Computed values

| crystal | space group | system | method | remark | result | lab value |
|---|---|---|---|---|---|---|
| CsTlIn2Cl4 | P2/m | - | r²SCAN | - | frequency of the lowest Γ-point optical mode (negative values denote imaginary frequencies) -73.65 cm⁻¹; orientationally averaged electronic relative permittivity ε$_{r}$,∞ 3.770; orientationally averaged refractive index in the long-wavelength limit 1.942 | - |
| AgBS$_{2}$ | I$\bar{4}$2d | biaxial ε$_{∥}$ = -2%, (001) plane | HSE | - | calculated lowest direct band-gap energy E$_{dir}$ 3.178 eV | - |
| Sc$_{3}$Y$_{2}$N$_{5}$ | C2/m | - | PET-MAD-S 1.6 (machine-learned potential) | without LO-TO splitting | highest phonon wavenumber at q = 0 (without LO–TO splitting) 601 cm⁻¹ | - |
| NiCo$_{2}$Ba$_{6}$Ge$_{3}$ | Cm | - | r²SCAN | doubtful | ω$_{max}$(Γ) of the simulation cell 187.8 cm⁻¹; enthalpy of mixing ΔH$_{mix}$ from the R3m end members Ba$_{2}$NiGe and Ba$_{2}$CoGe -9.754 meV per atom | - |
| Zn$_{2}$HgCd$_{3}$Te$_{6}$ | Cm | biaxial ε$_{∥}$ = +2%, (100) plane | r²SCAN | without LO-TO splitting | highest phonon wavenumber at q = 0 (without LO–TO splitting) 170 cm⁻¹ | - |
| BaS$_{3}$ | Aea2 | ε = +2.4% along [010], all other strain components zero | DD-PBE0+SOC | - | calculated lowest direct band-gap energy E$_{dir}$ 2.714 eV | BaS3 (P-421m): optical gap = 2.6 eV (give or take 0.1, at room temperature, from a Tauc plot of transmittance, on a polycrystalline film) |
| GaPtLi | P6$_{3}$/mmc | lattice fixed to that of ZrPtGa | r²SCAN+SOC | - | calculated bandgap energy 0.0 eV | - |
| In$_{4}$AuNi$_{3}$ | Im$\bar{3}$m | - | MACE-MPA-0 (machine-learned potential) | - | formation energy 0.0 eV per atom | - |
| Ga5PSb4 | Imm2 | - | PET-MAD-S 1.6 (machine-learned potential) | - | incompressibility 53 GPa | - |
| VNbMgO$_{2}$F$_{8}$ | Cm | ε = +3.6% along [100], all other strain components zero | HSE06+D3(BJ) | without LO-TO splitting | highest phonon wavenumber at q = 0 (without LO–TO splitting) 1177 cm⁻¹ | - |
| ordered Hf$_{0.5}$Zr$_{0.5}$STe | P$\bar{3}$m1 | biaxial ε$_{∥}$ = +1.5%, (0001) plane | rVV10 | - | electronic DOS in a window of about ±0.2 eV centered on the Fermi energy 0.343 states/eV per atom; direction-averaged in-plane stress σ$_{ip}$ (positive for tension) 1.672 GPa | - |
| ordered Rb$_{0.5}$Li$_{0.5}$Cl | Cmcm | - | B3PW91 | - | calculated bandgap energy 6.9 eV | - |
| Ni$_{4}$PtNb | F$\bar{4}$3m | - | PET-OMat-S (machine-learned potential) | without LO-TO splitting | highest phonon wavenumber at q = 0 (without LO–TO splitting) 408 cm⁻¹ | - |
| Sn$_{2}$CdI$_{6}$ | C2/m | -0.5% [100] uniaxial strain | r²SCAN+rVV10 | - | calculated bandgap energy 1.8 eV | - |
| Sb$_{2}$Te$_{3}$ | P2$_{1}$/m | - | HSE | doubtful | harmonic average of the effective mass of holes over crystal directions 0.519 m0 | Sb2Te3 (R-3m): hole mass = 0.34 m_e (300 K) |
| Cu2S | C2/m | - | HSEsol | - | calculated bandgap energy 0.6 eV | Cu2S (P21/c): band gap = 1.2 eV (indirect) |
| LaHfAs2 | R-3m | - | HSE | - | frequency of the lowest Γ-point optical mode (negative values denote imaginary frequencies) 100.0 cm⁻¹ | - |
| CrB-type WB | - | -1.2% [010] uniaxial strain | GGA-PBEsol | - | cell volume per atom 10 Å^3/atom | unstrained WB (I41/amd): volume = 10.27 Å³/atom (diffraction) |
| Zn$_{3}$Pt$_{2}$Ba | P6/mmm | - | r²SCAN | - | cell volume per atom 20 Å^3/atom | - |
| SrCaNBr | R-3m | - | LDA | without LO-TO splitting | highest phonon wavenumber at q = 0 (without LO–TO splitting) 490 cm⁻¹ | - |
| Al$_{3}$PdAg$_{3}$ | I4mm | - | GGA-PBEsol | - | formation energy -0.3 eV per atom | - |
| CsRb2Au3As2 | R-3m | - | GGA-PBEsol | - | electron effective mass 0.27 m0 | - |
| MgAu4Sn | F-43m | - | N12 | - | electronic DOS in a window of about ±0.4 eV centered on the Fermi energy 0.356 states/eV per atom | - |
| Ga$_{5}$InBP$_{7}$ | R3m | lattice fixed to that of InGa$_{5}$BAs$_{7}$ | GGA-PBEsol | - | calculated bandgap energy 0.0 eV | - |